Computed values

According to DFT-LDA, Zn4Te2SSe in Amm2 has a volume of 23 Å³/atom.
According to r²SCAN, the (0 1 0) facet of orthorhombic MnNbP in Pnma (d_slab = 7.1 Å) (remark: doubtful: it includes the strain energy of another functional's geometry) has a surface energy of 2.2 J/m2.
At the GGA-PBEsol level, the (10-10) facet of wurtzite mercury(II) telluride (d_slab = 4.0 Å) shows a calculated band gap of 1.0 eV. In experiments on bulk HgTe (F-43m), the band gap is 0 eV (a semimetal, at an unstated temperature).
According to r²SCAN, cubic SnPd2Li in Fm-3m has a lattice constant a of 6.294 Å. Experimentally, SnPd2Li (Fm-3m) has a = 6.264 Å (Heusler L21, 300 K, powder XRD).
At the HSE06@PBE level, the (1 0 0) facet of tetragonal GeSi5 in I-4m2 (H-capped slab of thickness 7.8 Å) shows a calculated smallest direct gap of 1.901 eV.
According to DFT-LDA, a freestanding sheet of 2H-vanadium(IV) sulfide (2-layer-thick film) has a density of states within about 0.2 eV of the Fermi level of 0.919 states/eV per atom and a largest spin moment on one atom of 0.000 μB.
According to PET-MAD-S 1.6 (machine-learned potential), Hf3Zr3C5N in P31m has a formation energy of -1.1 eV/atom.
At the GGA-PBEsol level, the (0 1 0) facet of orthorhombic ordered Mo0.75W0.25Si2 in Immm (d_slab = 7.8 Å) shows a mean distance to the nearest neighbour of 2.522 Å, a distance between the film's outermost nuclei of 6.292 Å and a shortest distance between two atoms of 2.504 Å.